First-principles data

At the r2SCAN level, neutral antisite gold on the indium sublattice (Au_In) (next to 3 Ag, 5 Au and 2 In) in Au3Ag2In3 intermetallic in No. 12 (24-atom cell) shows a density of states within about 0.4 eV of the Fermi energy of 0.306 states/eV per atom.
At the HSE06 level, BaSr2S3 (barium strontium sulfide) in No. 15 shows a K0 of 48 GPa.
At the r2SCAN+rVV10 level, Ga substituting for Cu in CuPbF6 in P-1 (1 in 4) shows a net spin magnetisation per cell of 2.074 μB and a max. atomic spin moment ms of 0.758 μB.
According to r2SCAN, a neutral Ga vacancy (site 1 of 2) in InGa3N2As2 in Cmm2 (32-atom cell) has a density of states within about 0.4 eV of the Fermi energy of 0.144 states/eV per atom.
At the PBEsol level, SrAuF4 (strontium gold fluoride) in No. 140 shows a density of states within about 0.4 eV of the Fermi energy of 0.441 states/eV per atom.
When YTaO4 (P2/c) is measured, the optical gap is 5.1 eV (at an unstated temperature, from absorption and luminescence, on a powder). According to B1WC, gold replacing tantalum (Au_Ta) in M'-type YTaO4 (1 in 4) has a calculated largest spacing between adjacent energy levels near the Fermi level of 3.232 eV and a calculated HOMO-LUMO energy gap ΔEHL of 3.232 eV.
According to r2SCAN, Ti2Mo3 in C2/m has a min. internuclear distance of 2.664 Å.
At the r2SCAN+SOC level, the (100) surface plane of Pt2PdB (platinum palladium boride) in No. 63 (5.1 Å film) shows a workfunction of 5.07 eV.
At the r2SCAN+D3(BJ) level, iodine replacing chlorine (I_Cl) (site 1 of 2) in Bi2STeCl2 in No. 156 (1 in 8) shows a calculated largest spacing between adjacent energy levels near the Fermi level of 1.126 eV and a calculated HOMO-LUMO energy gap ΔEHL of 1.126 eV.
At the LDA level, S substituting for Te in Hf3TiSe6Te2 in P2/m (1 in 4) (remark: doubtful: the cells may differ in a second way, such as a distortion that only some of them made, so their differences needn't come from the stated change) shows a density of states within about 0.4 eV of the Fermi energy of 0.274 states/eV per atom.
According to HSE03, BaPd4SnP2 (barium palladium tin phosphide) in No. 123 has a density of states within about 0.4 eV of the Fermi energy of 0.475 states/eV per atom.
According to SCAN+rVV10, ErV2Ga4 intermetallic in No. 139 has a density of states within about 0.2 eV of the Fermi energy of 0.494 states/eV per atom, a spin polarization near the Fermi level of 0.48 % and a max. atomic spin moment ms of 3.104 μB.
According to MS2, Sb4SiSe4S4 in Imm2 (remark: doubtful) has a harmonic mean of the directional hole effective masses of 0.580 m_e.
According to r2SCAN, the (100) surface plane of CoPd5 intermetallic in No. 65 (7.6 Å film) has a surface energy of 1.74 J/m2.
At the r2SCAN level, Cu3BiS4 (copper bismuth sulfide) in No. 31 shows an enthalpy of formation of -0.31 eV atom⁻¹.
At the LDA level, Pt4SeS3 in Pm-3m shows a calculated bandgap of 0.00 eV.